| Crystal | Symmetry | Case | Theory | Remark | Result | experiment |
|---|---|---|---|---|---|---|
| Hf$_4$BN$_2$ | Cmcm | P$_{N}$, 1 of 12 replaced | DFT-LDA | - | density of states N(E) averaged over approximately E$_F$ ± 0.4 eV 0.404 states/eV per atom | - |
| C40 titanium disilicide | - | Ta$_{Ti}$, 16.7% Ta doping | GGA-PBEsol | - | density of states N(E) averaged over approximately E$_F$ ± 0.4 eV 0.366 states/eV per atom | - |
| AlZrSr$_2$O$_6$ | Fm-3m | neutral Zr$_{Sr}$, cell size N$_{atoms}$ = 30 | r2SCAN+D3(BJ) | - | density of states N(E) averaged over approximately E$_F$ ± 0.4 eV 0.384 states/eV per atom | - |
| Cr3Ir | Pm-3n | Zn substituting for Ir, 1 in 8 | r2SCAN+rVV10+SOC | - | density of states N(E) averaged over approximately E$_F$ ± 0.4 eV 1.187 states/eV per atom | - |
| BaRh3Ge2 | Imma | - | HSE | - | density of states N(E) averaged over approximately E$_F$ ± 0.4 eV 0.311 states/eV per atom | - |
| NiPdScMg | F-43m | neutral Sc$_{Mg}$, cell size N$_{atoms}$ = 32 | GAM | - | density of states N(E) averaged over approximately E$_F$ ± 0.4 eV 0.694 states/eV per atom | - |
| GaZr$_4$C$_2$ | Cmcm | Hf$_{Zr}$ (4-fold site), 1 of 24 replaced | HSE | - | density of states N(E) averaged over approximately E$_F$ ± 0.4 eV 0.375 states/eV per atom | - |
| Sc$_2$Y$_3$ | R-3m | neutral V$_{Sc}$, cell size N$_{atoms}$ = 35 | r2SCAN+SOC | - | density of states N(E) averaged over approximately E$_F$ ± 0.4 eV 1.642 states/eV per atom | - |
| BiSb$_2$GaTe$_6$ | P1 | neutral Te$_{Sb}$ (site 2 of 2), cell size N$_{atoms}$ = 30 | rVV10 | - | density of states N(E) averaged over approximately E$_F$ ± 0.4 eV 0.227 states/eV per atom | - |
| Ru$_3$Cu$_2$O$_8$ | C2/m | - | DFT-LDA | - | density of states N(E) averaged over approximately E$_F$ ± 0.4 eV 0.671 states/eV per atom; spin polarization around the Fermi energy -10.82 %; max. atomic spin moment m$_s$ 0.723 μ_B | - |
| L12 TaRh3 | Pm-3m | Na substituting for Ta, 1 in 8 | rMS-RPBEl | - | density of states N(E) averaged over approximately E$_F$ ± 0.4 eV 0.641 states/eV per atom | - |
| PdPt3Ni4Sn8 | I4mm | - | vdW-DF2 | - | density of states N(E) averaged over approximately E$_F$ ± 0.4 eV 0.484 states/eV per atom | - |
| AgRb$_2$Br$_3$Cl | Amm2 | Se$_{Cl}$, 12.5% Se doping | DFT-LDA | - | density of states N(E) averaged over approximately E$_F$ ± 0.4 eV 0.250 states/eV per atom | - |
| AlNb$_8$ | Fmmm | Zr$_{Nb}$ (next to 2 Al and 12 Nb), 12.5% Zr doping | GGA-PBEsol | - | density of states N(E) averaged over approximately E$_F$ ± 0.4 eV 1.096 states/eV per atom | - |
| Sc$_4$GeCBi | P2$_1$/m | neutral V$_{C}$, cell size N$_{atoms}$ = 28 | r²SCAN | - | density of states N(E) averaged over approximately E$_F$ ± 0.4 eV 0.708 states/eV per atom | - |
| Mo$_7$V | R-3m | neutral vanadium antisite on the Mo site (site 2 of 3), cell size N$_{atoms}$ = 32 | vdW-DF2 | - | density of states N(E) averaged over approximately E$_F$ ± 0.4 eV 0.592 states/eV per atom | - |
| B$_7$N$_5$P$_2$ | R3m | - | DFT-LDA | - | density of states N(E) averaged over approximately E$_F$ ± 0.4 eV 0.071 states/eV per atom | - |
| CsCl-type cobalt monosilicide | - | Nb$_{Co}$, 25% Nb doping | HSE | - | density of states N(E) averaged over approximately E$_F$ ± 0.4 eV 0.353 states/eV per atom; spin polarization around the Fermi energy -17.67 % | - |
| BiAg$_5$Sc$_6$ | Immm | neutral V$_{Sc}$ (next to 7 Ag, 1 Bi and 6 Sc), cell size N$_{atoms}$ = 24 | HISS | - | density of states N(E) averaged over approximately E$_F$ ± 0.4 eV 0.540 states/eV per atom | - |
| Ni$_2$Pt$_3$Fe$_7$ | P2/m | - | DFT-LDA | - | density of states N(E) averaged over approximately E$_F$ ± 0.4 eV 1.028 states/eV per atom; spin polarization around the Fermi energy -30.93 %; max. atomic spin moment m$_s$ 2.671 μ_B | - |
| ordered Ag$_3$Ga$_{0.5}$Al$_{0.5}$ | P4/mmm | neutral Ag$_{Al}$, cell size N$_{atoms}$ = 32 | HSE | - | density of states N(E) averaged over approximately E$_F$ ± 0.4 eV 0.238 states/eV per atom | - |
| Ga$_4$Ni$_3$Sr$_3$ | R3m | - | vdW-DF-cx | doubtful: the average over energy may be far from the value at the Fermi level itself, and can even change the other way | density of states N(E) averaged over approximately E$_F$ ± 0.4 eV 0.522 states/eV per atom | - |
| FePd2O6 | - | Ni substituting for Pd in a sheet, 1 in 8 | GGA-PBEsol | - | density of states N(E) averaged over approximately E$_F$ ± 0.4 eV 0.395 states/eV per atom; spin polarization around the Fermi energy -97.21 %; net spin magnetization integrated over the cell 8 μ_B; max. atomic spin moment m$_s$ 1.680 μ_B | - |
| vanadium aluminum carbide MAX phase | - | Ag$_{Al}$, 1 of 8 replaced | OFR2 | - | density of states N(E) averaged over approximately E$_F$ ± 0.4 eV 0.594 states/eV per atom | - |
| Pt$_3$TeS$_2$Se$_3$ | Cm | - | HISS | - | density of states N(E) averaged over approximately E$_F$ ± 0.4 eV 0.061 states/eV per atom | - |
| ZnCu$_7$ | Fm-3m | neutral V$_{Cu}$ (next to 12 Cu), cell size N$_{atoms}$ = 32 | HSE | - | density of states N(E) averaged over approximately E$_F$ ± 0.4 eV 0.237 states/eV per atom | - |
| Mg3Pt4Zn | I4/mmm | neutral Mg-on-Zn antisite, 32-atom cell | r²SCAN | - | density of states N(E) averaged over approximately E$_F$ ± 0.4 eV 0.232 states/eV per atom | - |
| Sn$_3$Ta$_2$Se$_{10}$ | P-3m1 | neutral Ta$_{Sn}$ (site 2 of 2), cell size N$_{atoms}$ = 45 | r2SCAN+D3(BJ)-ATM | - | density of states N(E) averaged over approximately E$_F$ ± 0.4 eV 0.305 states/eV per atom | - |
| AlB2-type chromium diboride | - | - | r2SCAN+rVV10 | - | density of states N(E) averaged over approximately E$_F$ ± 0.4 eV 0.397 states/eV per atom; spin polarization around the Fermi energy 63.17 %; max. atomic spin moment m$_s$ 2.049 μ_B | ordered moment 0.5 μB (hexagonal C32 (AlB2-type), single crystal, for Cr, neutron scattering) |
| anti-ThCr2Si2-type BiLa$_2$O$_2$ | - | Na$_{La}$, 1 of 10 replaced | GGA-PBEsol | - | density of states N(E) averaged over approximately E$_F$ ± 0.4 eV 0.142 states/eV per atom | - |
| Nb3In | Pm-3n | Au substituting for In, 6.25% Au | r2SCAN+SOC | - | density of states N(E) averaged over approximately E$_F$ ± 0.4 eV 1.193 states/eV per atom | - |
| Al$_2$Ti$_5$C$_2$N | R-3m | - | SOGGA | - | density of states N(E) averaged over approximately E$_F$ ± 0.4 eV 0.391 states/eV per atom | - |